Task: estimate the DFT-PBEsol result for ScBi2GaO6 [R3, #146].
Answer: V/N 12.8 Å³ per atom

Q: What does r2SCAN+rVV10 give for VGe2Sb [P3m1, #156] (remark: doubtful: it includes the strain energy of another functional's geometry)?
A: The E_f is 0.32 eV atom⁻¹.

Q: What does DFT-PBEsol give for cubic aluminum trifluoride (biaxially strained by -2% in the (001) plane) (remark: doubtful)?
A: The directional harmonic mean hole mass ⟨1/mh*⟩⁻¹ is 2.521 m_0.

Measurements on Nb (Im-3m) find a volume of 17.98 Å³/atom (diffraction).
Task: estimate the DFT-PBEsol result for niobium metal (Nb) [Im-3m, #229].
Answer: V/N 17.4 Å³ per atom

Task: estimate the DFT (r2SCAN) result for Hf4TiO10 [C2/m] (remark: doubtful: it includes the strain energy of another functional's geometry).
Answer: E_f -3.67 eV atom⁻¹

In the lab, BN (F-43m) shows a volume of 5.91 Å³/atom (diffraction).
Q: What does LAK give for w-boron nitride [P6_3mc, #186]?
A: The V/N is 6.0 Å³ per atom.

In the lab, unstrained SiC (4H, P63mc) shows a hole mass of 1 m_e (300 K).
Q: What does GFN1-xTB (tight binding) give for 4H-carborundum (biaxially strained by -0.5% in the (10-10) plane)?
A: The directional harmonic mean hole mass ⟨1/mh*⟩⁻¹ is 0.892 m_0, the strain energy per atom is 0.812 meV/atom and the avg. in-plane stress (+ = tension) is -2.305 GPa.

Task: estimate the rev-vdW-DF2 result for WHfS3Se [P3m1].
Answer: V/N 20.7 Å³ per atom

Task: estimate the SevenNet-0 (machine-learned potential) result for Nd2CuS4 [I4/mmm, #139].
Answer: elastic stiffness coefficient c44 14.16 GPa

Q: What does DFT-PBE give for GaAlAsSb [R3m, #160]?
A: The K0 is 55 GPa.

Task: estimate the DFT (LDA) result for MnFePtNi [Pmm2, #25] (biaxially strained by -0.5% in the (001) plane).
Answer: net spin moment 0.00 Bohr magnetons per atom

Q: What does DFT (LDA) give for TiTaO4 [P-421m] (-2.25% biaxial strain in the (001) plane)?
A: The computed band-gap energy is 0.00 eV.